1. (10-10) rhombohedral CaC6 surface, 5.0 Å slab: v2-sregTM (remark: doubtful) WF 3.37 eV
2. (11-20) trigonal SrAlSiH surface (P3m1), 12.6 Å slab: r2SCAN meta-GGA calculated band gap 0.87 eV [experiment: bulk SrAlSiH (P3m1): band gap = 0.63 eV (powder, optical absorption)]
3. monoclinic magnesium silver fluoride MgAgF4 (P21/c): GGA-PBEsol lowest zone-center optical phonon frequency (negative if imaginary) 37.42 1/cm
4. tetragonal Sc8Ru2ZnCu intermetallic (I4/mmm): r2SCAN meta-GGA average volume per atom 20.3 A^3/atom
5. hexagonal MgFe2 intermetallic (P63/mmc), neutral Fe monovacancy (VFe) (site 2 of 2), Mg-rich environment, 36 atoms per supercell: GGA-PBEsol defect formation enthalpy ΔH_f 1.65 eV
6. Pt7Ni2 intermetallic, (11-20) surface slab, parent-cubic {211} orientation, with a thickness of about 7 Å: r2SCAN meta-GGA (remark: doubtful) WF 5.41 eV
7. tetragonal Zn3Se2Te (I-4m2), substitutional Cl impurity at the Se site (ClSe), 1-in-10 replacement: HSE06 hybrid DFT calculated largest gap near E_F 1.895 eV, calculated HOMO-LUMO energy gap ΔE_HL 0.000 eV
8. (10-10) trigonal Zr6CN2 surface (P-31m), 14.7 Å slab: MACE-MPA-0 (machine-learned potential) surface energy per unit area 1.86 J/m^2
9. Ca6SnGeO2 (Pmma): HSE06 hybrid DFT calculated band gap 0.47 eV
10. cubic francium iridium fluoride Fr3IrF6 (Fm-3m), neutral Ir interstitial (Ir_i), 30-atom supercell: r2SCAN meta-GGA displacement d_max of the most displaced host atom 0.616 Å
11. orthorhombic ScZnIn2 intermetallic (Cmcm), (001) facet, 12.4 Å slab: mBEEF electronic DOS in a window of about ±0.2 eV centered on the Fermi energy 0.697 states/eV per atom
12. HfTi5N5 (C2/m), Zr substituting for Ti (site 1 of 3), 20% Zr: PBEsol+DMFT largest long-lived d-shell local moment in the paramagnetic state 0.110 μB, largest instantaneous d-electron local moment 1.474 μB
13. Al2SiTe (I-42d), (110) surface, 10.5 Å film: HSE06 hybrid DFT avg. NN distance r_NN 2.484 Å, geometric slab thickness excluding atomic radii 9.129 Å, minimum distance between any two atoms 2.382 Å
14. orthorhombic CaPtZn3 intermetallic (Cmcm), (110) facet, 20.5 Å slab: rev-vdW-DF2 WF 4.06 eV
15. trigonal Mg5CdSSe5 (P31m): HSE06 hybrid DFT (remark: doubtful: it includes the strain energy of another functional's geometry) ΔE_mix vs. P31m Cd6SSe5 and P31m Mg6SSe5 3.337 meV/atom
16. tetragonal ordered Mg0.25Cd0.25Hg0.5Te (P-42m), substitutional In impurity at the Cd site (InCd), 1-in-4 replacement: HSE06 hybrid DFT calculated largest gap near E_F 0.884 eV, calculated HOMO-LUMO energy gap ΔE_HL 0.000 eV
17. orthorhombic Ni3PdCu intermetallic (Cmcm): EAM (force field) G_VRH 58.46 GPa, VRH Young's modulus 154.0 GPa, maximum zone-centre phonon frequency ω_max of the modelled cell 280.3 1/cm, ΔE_mix vs. I4/mmm Pd4Cu and I4/mmm Ni4Cu 43.83 meV/atom, isotropic Poisson ratio (VRH) 0.317, longitudinal wave speed c_L in a polycrystal 4.772 km/s
18. orthorhombic IrAl3 intermetallic (Cmcm), (001) facet, 12.7 Å slab: MS-B86bl calculated band gap 0.00 eV
19. tetragonal silver indium tin telluride AgInSnTe4 (I-4), substitutional Pb impurity at the Sn site (PbSn), 1-in-5 replacement: B3PW91 calculated largest gap near E_F 1.353 eV, calculated HOMO-LUMO energy gap ΔE_HL 1.353 eV
20. CsAuTeSe2 (C2/c): GGA-PBEsol calculated E_g^dir 0.889 eV
21. YAg5Al7 (C2), neutral Al-on-Ag antisite (next to 4 Ag and 6 Al), 26-atom cell: GGA-PBEsol electronic DOS in a window of about ±0.4 eV centered on the Fermi energy 0.272 states/eV per atom
22. tetragonal BaCaZn intermetallic (P4/mmm), (110) facet, 8.2 Å slab: PET-OMAD-S (machine-learned potential) surface energy per unit area 0.36 J/m^2
23. trigonal iridium germanide IrGe4 (P3121), substitutional Zr impurity at the Ir site (ZrIr), 1-in-6 replacement: r2SCAN meta-GGA lattice parameter along the a axis 6.258 Å, unit-cell parameter c 8.057 Å, average of the 8 shortest interatomic distances from the doping site 2.775 Å, relative variation of the volume per atom 3.363 %
24. NbPt3 (Pmmn): r2SCAN meta-GGA lattice parameter along the a axis 4.590 Å, lattice parameter b 5.569 Å, unit-cell parameter c 4.895 Å, density 18.00 g/cm^3, avg. NN distance r_NN 2.778 Å, minimum distance between any two atoms 2.774 Å [experiment: a = 4.564, b = 5.534 Å (cell quoted from ICSD 645212, on the paper's own axes)]